First-principles data

We ran AM05 on rutile SnO2 (#136) ((100) plane strained biaxially by -3%) and found that its volume is 12.0 Å³ per atom. When unstrained SnO2 (P42/mnm) is measured, the volume is 11.92 Å³/atom (diffraction).